First-principles data

formula	symmetry	system	measured	method	remark	result
ZrWO₄	Pc	-	-	PET-OMat-S (machine-learned potential)	-	cell volume per atom 11.8 Å³ per atom
Sr₃SiO	Imma	-	Sr3SiO (Pnma): volume = 25.54 Å³/atom (diffraction)	HISS	-	cell volume per atom 25.3 Å³ per atom
Cs₃Rb₂AgSb₂	R3̄m	-	-	N12	doubtful: it includes the strain energy of another functional's geometry	formation energy from the elements -0.25 eV atom⁻¹
BaCdGa	P6₃/mmc	-	-	LDA	doubtful: it includes the strain energy of another functional's geometry	formation energy from the elements -0.32 eV atom⁻¹
Mo2WTiSi4	Pmm2	-	-	HSE12	-	DOS within ~0.2 eV of E_F 0.320 states/eV per atom
MgRh2Si	P4/mmm	-	-	PBEsol	-	bulk modulus B_0 159 GPa
zinc-blende BAs	-	-1% biaxial strain in the (110) plane	unstrained BAs (zinc blende, F-43m): highest zone-centre phonon = 698 cm⁻¹ (single crystal, 294 K, Raman spectroscopy)	HSE06	without LO-TO splitting	top zone-centre optical mode 738 1/cm
ordered In₀.₅Ga₀.₅AsO₄	Immm	-	-	MACE-MPA-0 (machine-learned potential)	-	isotropic shear modulus μ (Hill approximation) 87.00 GPa; isotropic Young's modulus in the Voigt–Reuss–Hill (VRH) scheme 223.0 GPa; ω_max(Γ) of the simulation cell 749.0 1/cm; alloy formation enthalpy from the Cmmm parent compounds GaAsO₄ and InAsO₄ 18.70 meV atom⁻¹; ν_VRH 0.282; longitudinal sound velocity v_l (polycrystalline) 6.969 km/s
HfTaGaC	P-3m1	+1% biaxial strain in the (11-20) plane	-	rev-vdW-DF2	-	calculated electronic band gap 0.00 eV
Nb₂CN	Imm2	-	-	rev-vdW-DF2	doubtful: it includes the strain energy of another functional's geometry	alloy formation enthalpy from the P6̄m2 parent compounds NbN and NbC -38.18 meV atom⁻¹
BaAuZn₂	R3̄m	-	-	MACE-MPA-0 (machine-learned potential)	-	isotropic shear modulus μ (Hill approximation) 16.13 GPa; isotropic Young's modulus in the Voigt–Reuss–Hill (VRH) scheme 42.58 GPa; stiffness matrix element C11 86.14 GPa; stiffness matrix element C12 42.04 GPa; stiffness matrix element C13 16.26 GPa; stiffness matrix element C33 53.40 GPa
ScO₂	P1̄	+1% uniaxial strain along [001]	-	HSE03	-	cell volume per atom 11.0 Å³ per atom